TaTi₃ (space group Imm2) | r2SCAN | highest spin moment in any atom-centred sphere: 0.40 μB
GdTa3O9 (space group Pnma) | r2SCAN | highest spin moment in any atom-centred sphere: 6.89 μB | energy change from the most favourable altermagnetic order to the most favourable competing order: -0.1 meV per magnetic atom
OsGdRa₂O₆ (space group Fm3̄m) | r2SCAN | highest spin moment in any atom-centred sphere: 6.83 μB
KFe2Al3Si2O10(OH)2 (space group P1) | r2SCAN+U | highest spin moment in any atom-centred sphere: 3.47 μB
Sn₃Co₂ (space group P6₃/mmc) | r2SCAN | highest spin moment in any atom-centred sphere: 1.09 μB
FeOTe (space group Cmmm) | r2SCAN | highest spin moment in any atom-centred sphere: 3.39 μB
ZnCrO₅P (space group C2/c) | r2SCAN+U | highest spin moment in any atom-centred sphere: 2.35 μB | energy change from the most favourable altermagnetic order to the most favourable competing order: -1.3 meV per magnetic atom
MnBa₂S₃ (space group Pnma) | r2SCAN+rVV10 | highest spin moment in any atom-centred sphere: 4.09 μB | energy change from the most favourable altermagnetic order to the most favourable competing order: -45 meV per magnetic atom; vs experiment: ordered moment 3.38 μB (orthorhombic Pnma, single crystal, for Mn, 4 K, single-crystal neutron diffraction)
ZnMn2Cl6 (space group C2/c) | r2SCAN+U+rVV10 | highest spin moment in any atom-centred sphere: 4.39 μB | energy change from the most favourable altermagnetic order to the most favourable competing order: -12 meV per magnetic atom
FeGa2SeS3 (space group P1) | r2SCAN | highest spin moment in any atom-centred sphere: 3.29 μB
Zr2FeGe (space group P21/m) | r2SCAN | highest spin moment in any atom-centred sphere: 2.28 μB
PaY₃Tl₃S₈ (space group R3̄m) | r2SCAN+rVV10 | highest spin moment in any atom-centred sphere: 0.89 μB
cubic perovskite rubidium cobalt trifluoride | r2SCAN+U | highest spin moment in any atom-centred sphere: 2.64 μB; vs experiment: RbCoF3 (phase not stated): ordered moment 3 μB (for Co, 4.2 K)
WScMnO₆ (space group P4₂nm) | r2SCAN+U | highest spin moment in any atom-centred sphere: 3.37 μB | energy change from the most favourable altermagnetic order to the most favourable competing order: -11 meV per magnetic atom
CrZrP (space group P4/nmm) | r2SCAN | highest spin moment in any atom-centred sphere: 2.57 μB
PbNiCo3O8 (space group C2/m) | r2SCAN+U | highest spin moment in any atom-centred sphere: 1.62 μB
FeV3O8 (space group P-1) | r2SCAN+U | highest spin moment in any atom-centred sphere: 3.91 μB
Mo₆Zn₇O₂₄ (space group P1̄) | r2SCAN+U | highest spin moment in any atom-centred sphere: 0.43 μB
Ta4Fe5Zn (space group P4/mmm) | r2SCAN | highest spin moment in any atom-centred sphere: 1.79 μB
InCoFeNb (space group F4̄3m) | r2SCAN | highest spin moment in any atom-centred sphere: 2.15 μB
manganese tris(metaphosphate) (space group P2₁2₁2₁) | r2SCAN+U | highest spin moment in any atom-centred sphere: 3.35 μB | average spin splitting within 1 eV below the valence band maximum: 0.004 eV | avg. spin splitting (CBM to CBM + 1 eV): 0.00 eV
Rh₂Ce₃ (space group R3̄) | r2SCAN | highest spin moment in any atom-centred sphere: 0.90 μB
Pt₄Pd₃Mn (space group C2/m) | r2SCAN | highest spin moment in any atom-centred sphere: 4.12 μB
Zn₂HgLiF₈ (space group Cmmm) | r2SCAN | highest spin moment in any atom-centred sphere: 0.28 μB